Benchmark for CsBa2(N3)5 (Pnma)

Volume
- calculated, r²SCAN: 17.53 Å³/atom
- measured: 17.44 Å³/atom (diffraction)